Computed values

CaCo2GeO6 in C2/m, temperature: 300
functional: Boltzmann equation in the hybrid HSE06
mean lattice thermal conductivity in HSE06 at 300 K: 21.7 W/(m K)
lattice thermal conductivity in its worst direction at 300 K by the Boltzmann equation in HSE06: 7.02 W/(m K)
ratio of the best direction's lattice thermal conductivity to the worst's at 300 K by the Boltzmann equation in HSE06: 4.20
mean width of the phonons, as a share of their frequency, at 300 K by the Boltzmann equation in HSE06: 0.70 %
share of the lattice thermal conductivity that is tunnelling between modes at 300 K by the Boltzmann equation in HSE06: 1.00 %

Au8S16Sc7Y in Pm, gap: HSE06, wavelength: 589, thickness: 500
functional: DFT (r2SCAN)
calculated Kane energy of the transition across the least direct gap: 0.00 eV

GeSe in Pnma, spin polarization neglected
functional: optB86b-vdW
calculated least direct gap: 0.14 eV
experiment: GeSe (orthorhombic layered, Pnma): smallest direct gap = 1.21 eV (300 K, photoreflectance)

MgS4ScY in Imma
functional: DFT (r2SCAN)
energy of formation: -2.12 eV per atom

GaLiTe2 in P-3m1
functional: r2SCAN+rVV10
net moment: 0.00 μB per atom

B4LaW in Pbam
functional: DFT (r2SCAN)
bulk modulus: 200 GPa

Al3GaO11PbPt2 in P6_3mc
functional: hybrid DFT (HSE06)
calculated least direct gap: 2.39 eV

fcc Zr
functional: DFT (r2SCAN)
density: 6.49 g/cm³
cohesive energy: 5.62 eV/atom
states at Fermi level: 1.431 per eV per atom
experiment: Zr (P63/mmc): cohesive energy = 609 kJ/mol (atomisation enthalpy); Zr (hcp, P63/mmc): density = 6.51 g/cm³ (293 K)

MgO6SiTe in P4_2nm
functional: DFT (r2SCAN)
shear modulus: 137 GPa
Young's modulus: 340 GPa

wurtzite-derived MoN4Zn3
functional: hybrid DFT (HSE06)
calculated least direct gap: 3.56 eV
calculated band gap with spin-orbit coupling: 3.28 eV

hafnon (HfO4Si), gap: HSE06
functional: the Bethe-Salpeter equation (on r2SCAN's bands)
binding energy of the lowest singlet exciton by the Bethe-Salpeter equation: 1.205 eV
separation of the lowest singlet from the first that isn't dark: 0.000 meV
height of the lowest singlet exciton above the lowest triplet: 124.9 meV

LiRh4Ru7 in P3m1
functional: DFT-PBEsol
bulk modulus: 246 GPa